Computed values

Crystal  Symmetry  System  measured  Functional  Remark  Result
monoclinic ScRh₆C₂Se₂  Pm  (010) plane strained biaxially by +3%  -  PBE  -  calculated bandgap 0.0 eV
orthorhombic TiPtSi₂  Pmn2₁  -  -  PBE  -  longest Ti bond length in the first coordination shell 2.755 Å
cubic barium titanate  Pm3̄m  ε_biax = -2.4% in the (001) plane, all other strains zero  -  PBEsol  -  elastic strain energy 21.82 meV atom⁻¹; mean in-plane stress σ∥ (positive = tensile) -11.96 GPa
rhombohedral NaYbSe₂  R3̄m  -3% strain along the [11̄00] axis, no transverse cell relaxation  -  PBE  doubtful  elastic strain energy 7.008 meV atom⁻¹
trigonal Cu₂Al₃  P3̄m1  -  a = 4.106, c = 5.094 Å (τ3)  PBE  -  cell parameter a 4.145 Å; lattice parameter c 5.047 Å; mass per unit volume 4.600 g/cm^3; mean nearest-neighbour (NN) spacing 2.480 Å
HfTiZr2S8  I-42m  -  -  PBE  -  average volume per atom 21 Å³/atom
monoclinic HgNiF₄  P2₁/c  -  -  PBE+U  -  magnetic moment per atom 0.0 Bohr magnetons per atom
rhombohedral ordered Sn₀.₂₅Si₀.₂₅Ge₀.₅  R3m  -  -  r2SCAN  doubtful: it includes the strain energy of another functional's geometry  formation energy per atom 0.1 eV atom⁻¹
Sr2CdWO6  Pmmn  -  -  LDA  doubtful: it includes the strain energy of another functional's geometry  formation energy per atom -2.8 eV atom⁻¹
cubic spinel Ge₂SiN₄  -  -  -  rSCAN  -  formation energy per atom -0.3 eV atom⁻¹
trigonal titanium dioxide (TiO₂)  P3₂21  (112̄0) plane strained biaxially by -2.4%  unstrained TiO2 (anatase, I41/amd): hole mass = 0.8 m_e  PBEsol  doubtful  harmonic average of the effective mass of holes over crystal directions 1.783 m_0
monoclinic ordered Zr₀.₅Ti₀.₅O₂  P2/c  -  Zr0.5Ti0.5O2 (alloy, Pbcn): band gap = 3.65 eV (diffuse reflectance at room temperature)  PBE  -  calculated minimum direct band gap 2.772 eV
trigonal NbZr₂O₆  P3̄m1  -  -  PBE  -  formation energy per atom -3.0 eV atom⁻¹
orthorhombic ordered Mg₀.₅Zn₀.₅O  Pmn2₁  -  Mg0.5Zn0.5O (alloy, P63mc): band gap = 4.5 eV (film)  PBE+D3(BJ)  -  calculated bandgap 1.8 eV
trigonal Pd₂Mg₃  P3̄m1  -  -  PBEsol  -  c-axis resistivity scaling figure of merit (ρ0λ) 9.526 10⁻¹⁶ Ω m²
tetragonal MnFeNi₆  P4/mmm  (001) plane strained biaxially by -0.8%  -  PBE  -  N(E) within ~0.2 eV of EF 0.718 states/eV per atom; spin polarization near EF -42.87 %; maximum spin magnetic moment on a single atom 3.330 μB; elastic strain energy 1.202 meV atom⁻¹; mean in-plane stress σ∥ (positive = tensile) -2.172 GPa
tetragonal germanium dioxide (GeO₂)  I4/mmm  -  GeO2 (phase not stated): formation enthalpy = -536.8 kJ/mol (298 K)  r2SCAN  -  formation energy per atom -1.7 eV atom⁻¹
tetragonal TiNbN₂  P4/mmm  +1% strain along the [001] axis, no transverse cell relaxation  -  rev-vdW-DF2  -  N(E) within ~0.2 eV of EF 0.457 states/eV per atom; average band velocity magnitude at EF 8.015 10⁵ m/s; elastic strain energy 2.045 meV atom⁻¹; σ (uniaxial, tension positive) 6.321 GPa
trigonal ScGe₂SbS₅  P3m1  -  -  LDA  -  harmonic average of the effective mass of holes over crystal directions 1.092 m_0; modulus of rigidity (Hill average) 36.16 GPa; modulus of elasticity (Hill average) 89.51 GPa; elastic constant C11 122.2 GPa; elastic constant C12 34.59 GPa
orthorhombic chromium monoboride (CrB)  Cmcm  ε_[010] = -2%, uniaxial  unstrained CrB (Cmcm): volume = 8.55 Å³/atom (diffraction)  PET-OMat-S (machine-learned potential)  -  average volume per atom 8 Å³/atom
cubic ordered Mg₀.₅Zn₀.₅Sc₂Se₄  F4̄3m  ε_biax = -3% in the (001) plane, all other strains zero  -  PBEsol  doubtful: the gap is so narrow that the bands may be inverted  harmonic average of the effective mass of holes over crystal directions 0.314 m_0
trigonal HfSi₃C₂Ge₂  P3m1  -  -  LDA  -  N(E) within ~0.2 eV of EF 0.294 states/eV per atom
niobium ditelluride (NbTe₂)  -  sheet  -  LDA  doubtful  N(E) within ~0.2 eV of EF 0.739 states/eV per atom
wurtzite indium antimonide  -  -  InSb (F-43m): Poisson's ratio = 0.298 (isotropic average of measured elastic constants), longitudinal speed of sound = 3.7 km/s, transverse speed of sound = 1.91 km/s (293 K); InSb (zincblende, F-43m): Knoop hardness = 223 kgf/mm² (300 K), Debye temperature = 200 K (0 K)  PBE  doubtful  elastic constant C44 15.22 GPa; ν_VRH 0.291; calculated Vickers hardness (empirical relation) 2.715 GPa; aggregate compressional wave velocity VP 3.359 km/s; vt (polycrystal) 1.825 km/s; Debye temperature from elastic constants 182.9 K
tetragonal LaHgAl₃  I4mm  -  -  LDA  doubtful  N(E) within ~0.2 eV of EF 0.402 states/eV per atom
Hg4SeTe3  P-4m2  -  -  PBEsol  -  bulk modulus B 44 GPa
cubic ordered Sn₀.₅Si₀.₅O₂  F4̄3m  -  -  PBE  -  electron band mass 0.47 m_0
tetragonal GaAl₂P₃  I4̄m2  -  -  MS2  -  formation energy per atom -0.7 eV atom⁻¹
cobalt aluminate spinel  -  -  CoAl2O4 (Fd-3m): band gap = 3.9 eV (powder, nanostructure, diffuse reflectance)  r2SCAN  -  calculated minimum direct band gap 2.160 eV
tetragonal ScAgC₂  P4/nmm  -  -  PBE  -  cell parameter a 3.620 Å; lattice parameter c 7.936 Å; mass per unit volume 5.649 g/cm^3; mean nearest-neighbour (NN) spacing 1.809 Å
WMoSe4  -  sheet  -  PBE  -  E_vac − E_CBM 3.6 eV
monoclinic ordered Zr₀.₅Ti₀.₅SnS₄  P2/m  -  -  LDA (VWN)  -  N(E) within ~0.4 eV of EF 0.191 states/eV per atom